1. platinum diselenide, two-dimensional crystal: PBE calculated minimum direct energy gap 1.490 eV
2. cubic barium titanium oxide (space group Pm-3m, no. 221), +1% strain applied along the [110] axis: PBEsol calculated minimum direct energy gap 1.840 eV; vs experimental value: unstrained BaTiO3 (Pm-3m): band gap = 3.41 eV (thermal gap from high-temperature equilibrium conductivity (above 600 C), conductivity minimum vs PO2)
3. trigonal Tl2As2SnS6 (space group P-3, no. 147): HSE06 calculated minimum direct energy gap 1.875 eV; vs experimental value: band gap = 1.68 eV (powder, diffuse reflectance)
4. ordered SnS1.25Se0.75, two-dimensional crystal, in-plane εxx = εyy = +4.8%: WC calculated minimum direct energy gap 1.184 eV
5. rock-salt PbSe (space group Fm-3m), started as R3m: HSEsol calculated minimum direct energy gap 0.674 eV; vs experimental value: smallest direct gap = 0.29 eV (rocksalt, 300 K)
6. monoclinic ordered Cd0.75Hg0.25Te (space group Pm, no. 6), +1.5% strain applied along the [010] axis: optB88-vdW (remark: doubtful: the gap is so narrow that the bands may be crossed or inverted) calculated minimum direct energy gap 0.111 eV; vs experimental value: Cd0.75Hg0.25Te (alloy, F-43m): optical gap = 1.03 eV (film, electrodeposited, annealed at 300 C, optical absorption)
7. 4H-silicon carbide: SCAN calculated minimum direct energy gap 3.792 eV; vs experimental value: SiC (3C, F-43m): smallest direct gap = 6.0 eV (298 K)
8. rhombohedral ordered AlP0.5As0.5 (space group R3m, no. 160): PBEsol calculated minimum direct energy gap 2.035 eV
9. monoclinic ordered Ge1.5Si1.5N4 (space group C2, no. 5), +1.5% (001) biaxial strain: HSE06@PBE calculated minimum direct energy gap 4.354 eV
10. AlTaO4 (space group Cmmm): HSE06@PBE calculated minimum direct energy gap 3.743 eV
11. tetragonal potassium tetrabromoplatinate (space group P4/mmm, no. 123), +1.6% (001) biaxial strain: B3LYP calculated minimum direct energy gap 3.169 eV
12. orthorhombic ordered Si0.5Ge0.5 (space group Pnma, no. 62), +1% strain applied along the [010] axis: PBE calculated minimum direct energy gap 0.209 eV
13. orthorhombic ordered CdS0.25Se0.5Te0.25 (space group Pmm2, no. 25): PBE0@PBE calculated minimum direct energy gap 2.033 eV
14. tetragonal strontium gallium tantalate (space group I4/m, no. 87), -0.5% (001) biaxial strain: LDA calculated minimum direct energy gap 4.010 eV
15. LiBO2 (space group P21/c), -1.5% uniaxial strain along [001]: LDA calculated minimum direct energy gap 5.700 eV; vs experimental value: unstrained LiBO2 (P21/c): optical gap = 7.56 eV (vacuum-UV transmission cutoff)
16. cubic K2Sn2O3 (space group I213, no. 199): HSE06@PBE calculated minimum direct energy gap 1.817 eV